Calculated properties

cubic perovskite lanthanum gallate / WC (remark: doubtful) / harmonic average of the effective mass of holes over crystal directions: 0.920 m₀
Sn2Zr2S7Se (P3m1) / mTASK / harmonic average of the effective mass of holes over crystal directions: 0.383 m₀ / median optical transition energy: 6.278 eV
magnesium mercury zinc sulfide Mg2HgZnS4 (I-42m) / DFT (PBEsol) / harmonic average of the effective mass of holes over crystal directions: 0.434 m₀ / G_H: 20.51 GPa / VRH Young's modulus: 55.53 GPa / C11: 80.40 GPa / C12: 57.01 GPa
Ba3ZrTi2O9 (Cmmm), at 6 GPa / DFT (r2SCAN) (remark: doubtful) / harmonic average of the effective mass of holes over crystal directions: 1.389 m₀
Na3SbO4 (sodium orthoantimonate) (P-43n) / DFT (r2SCAN) / harmonic average of the effective mass of holes over crystal directions: 3.170 m₀
C18H4Cl4As4S4 (P-1), under uniaxial strain of +3% in the [001] direction / HSE06+D3(BJ) (remark: doubtful) / harmonic average of the effective mass of holes over crystal directions: 2.334 m₀
3R-molybdenum(IV) sulfide, +2.25% [11-20]/[0001] shear strain / TASK / harmonic average of the effective mass of holes over crystal directions: 0.733 m₀; vs lab value: unstrained MoS2 (2H, P63/mmc): hole mass = 0.8 m_e (in the basal plane, 20 K, ARPES)
layered perovskite K2SrTa2O7 / DFT (PBEsol) / harmonic average of the effective mass of holes over crystal directions: 1.832 m₀
Yb4Bi2O (I4/mmm) / vdW-DF2 (remark: 4f levels left out) / harmonic average of the effective mass of holes over crystal directions: 0.112 m₀ / G_H: 31.26 GPa / VRH Young's modulus: 76.39 GPa / C11: 96.58 GPa / C12: 20.32 GPa
BaSiV2O8 (P-3m1) / TASK (remark: doubtful) / harmonic average of the effective mass of holes over crystal directions: 1.887 m₀
Cs2CoSeSF (Cm) / r²SCAN+rVV10 (remark: doubtful) / harmonic average of the effective mass of holes over crystal directions: 4.072 m₀
GaSF (P3m1), at 0.5 GPa / rVV10 / harmonic average of the effective mass of holes over crystal directions: 1.719 m₀
SnGeSeTe (R3m) / mBJ / harmonic average of the effective mass of holes over crystal directions: 0.133 m₀
C8H18As2O4 (C2/m), at 2 gigapascals / rVV10 (remark: doubtful) / harmonic average of the effective mass of holes over crystal directions: 3.039 m₀
SrTaBiO6 (P312) / mBJ / harmonic average of the effective mass of holes over crystal directions: 5.700 m₀
Cd4SnSiO8 (P3m1) / DFT (r2SCAN) / harmonic average of the effective mass of holes over crystal directions: 1.505 m₀
C25H23NO (C2) / rVV10 (remark: doubtful) / harmonic average of the effective mass of holes over crystal directions: 3.938 m₀
Ga2ZrO5 (Cmcm) / DFT (r2SCAN) / harmonic average of the effective mass of holes over crystal directions: 1.516 m₀ / median optical transition energy: 9.425 eV
Nb2GeO6 (C2/c) / DFT (PBEsol) / harmonic average of the effective mass of holes over crystal directions: 1.286 m₀
Li4In2Al2Se3S5 (P1) / DFT (PBEsol) (remark: doubtful) / harmonic average of the effective mass of holes over crystal directions: 0.673 m₀
CB4Cl6O (R3m) / rev-vdW-DF2 (remark: doubtful: the result may have an error that comes from the set-up or the analysis) / harmonic average of the effective mass of holes over crystal directions: 5.238 m₀
ScGaInYN4 (Pm) / AK13 / harmonic average of the effective mass of holes over crystal directions: 0.923 m₀
CsRbO2 (C2), C2 order with 62% unlike pairs / TASK / harmonic average of the effective mass of holes over crystal directions: 5.048 m₀
GaAl5P5As (P3m1), under biaxial strain of -3.6% in the (0001) plane, other dimensions fixed / DFT (PBEsol) / harmonic average of the effective mass of holes over crystal directions: 0.373 m₀ / energy relative to the unstrained structure: 37.90 meV/atom / mean biaxial stress (tension positive): -8.648 GPa
C5H8Te3 (C2/c), at 6 gigapascals / r²SCAN+rVV10 / harmonic average of the effective mass of holes over crystal directions: 0.294 m₀
RaAs2O6 (P-31m), under uniaxial strain of +1.6% in the [1-100] direction / SOGGA (remark: doubtful) / harmonic average of the effective mass of holes over crystal directions: 2.124 m₀
magnesium thallium aluminum telluride MgTlAlTe4 (I-4) / DFT (PBEsol) / harmonic average of the effective mass of holes over crystal directions: 0.173 m₀ / G_H: 14.28 GPa / VRH Young's modulus: 36.46 GPa / C11: 37.96 GPa / C12: 22.77 GPa
magnesium vanadium oxide MgV2O5 (Cmcm), under uniaxial strain of +1.2% in the [001] direction / DFT (PBEsol) (remark: doubtful) / harmonic average of the effective mass of holes over crystal directions: 5.443 m₀
Sc2SeTe2 (R3m), under biaxial strain of +1.2% in the (0001) plane / rev-vdW-DF2 / harmonic average of the effective mass of holes over crystal directions: 0.272 m₀ / energy relative to the unstrained structure: 2.158 meV/atom / mean biaxial stress (tension positive): 1.087 GPa
Mg2Pb4I11Br (Pm) / DFT-LDA / harmonic average of the effective mass of holes over crystal directions: 0.698 m₀
RaMnTeO6 (P312), at 2 gigapascals / DFT (PBEsol) / harmonic average of the effective mass of holes over crystal directions: 2.965 m₀ / highest spin magnetic moment among all atomic sites: 2.666 μ_B / MCA energy (positive for easy-axis anisotropy): -0.007 meV/atom / MAE per unit volume (positive for easy-axis anisotropy): -0.081 MJ/m³ / orbital moment of the most magnetic element: -0.025 μ_B
BI3 (boron iodide) (P6_3/m), at 2 gigapascals / DFT (r2SCAN) / harmonic average of the effective mass of holes over crystal directions: 1.232 m₀